DFT results

RuCo5 [P-62m] by HSE12 (remark: doubtful: the cell isn't fully relaxed) → volume 12.5 Å³ per atom
Br1 Ca4 H1 N2 [No. 166] by DFT (PBEsol) → volume 17.7 Å³ per atom
Br2 C1 Se4 [No. 33], ε_[010] = -0.75%, uniaxial by HSE06+D3 → volume 28.8 Å³ per atom [lab value: unstrained Br2 C1 Se4 (Pna21): volume = 26.82 Å³/atom (diffraction)]
Al1 Ba2 Bi1 O6 [No. 225] by MACE-MPA-0 (machine-learned potential) → volume 14.1 Å³ per atom
Ca1 O12 V7 [No. 204] by SevenNet-0 (machine-learned potential) → volume 10.9 Å³ per atom
Hf2 N1 O1 Zr6 [No. 225], ε_[110] = -1%, uniaxial by r2SCAN meta-GGA → volume 18.6 Å³ per atom
cubic TiS2 [Fd-3m], -0.8% uniaxial strain along [001] by GFN1-xTB (tight binding) → volume 18.7 Å³ per atom [lab value: unstrained TiS2 (C2/m): volume = 39.12 Å³/atom (diffraction)]
Co6 Pd1 Pt1 [No. 123], ε_[110] = +2.4%, uniaxial by DFT (PBEsol) → volume 11.8 Å³ per atom
BaCF [C2/m] by r2SCAN meta-GGA → volume 21.4 Å³ per atom
Ga2AsSb [P3m1] by HISS → volume 25.3 Å³ per atom
Au1 Bi1 In1 Ni3 [No. 187] by HISS+SOC → volume 16.1 Å³ per atom
Ta2Fe3Ni4 [C2/m] by DFT (PBEsol) → volume 12.0 Å³ per atom
Cs3 F6 Rh1 [No. 12] by PET-MAD-S 1.6 (machine-learned potential) → volume 21.3 Å³ per atom
Cu1 Sr1 [No. 221] by HSE06 hybrid DFT → volume 28.2 Å³ per atom
VCo2PdN [P4/mmm] by r2SCAN meta-GGA → volume 11.3 Å³ per atom
Mo1 N2 Ta3 [No. 156] by HSE06 hybrid DFT → volume 13.0 Å³ per atom
Cd6 Ge1 La2 Si1 [No. 38] by HISS → volume 23.6 Å³ per atom
Bi1 Cu1 In2 Se2 [No. 119] by DFT (PBEsol) → volume 28.3 Å³ per atom
TaNbWMo [F-43m] by r²SCAN+SOC → volume 16.7 Å³ per atom
Cr6RuPd [Pm-3] by r2SCAN meta-GGA → volume 12.3 Å³ per atom
Ba1 In4 O8 Sr1 [No. 162] by HSE06 hybrid DFT → volume 17.7 Å³ per atom
Mo5 V1 [No. 65] by HSE06 hybrid DFT → volume 15.0 Å³ per atom
InGa3PBi3 [Pmm2] by DFT (PBEsol) → volume 29.7 Å³ per atom
U3Si [I4/mcm], +2.4% biaxial strain in the (100) plane by DFT (PBEsol) → volume 19.0 Å³ per atom [lab value: unstrained U3Si (I4/mcm): volume = 19.77 Å³/atom (diffraction)]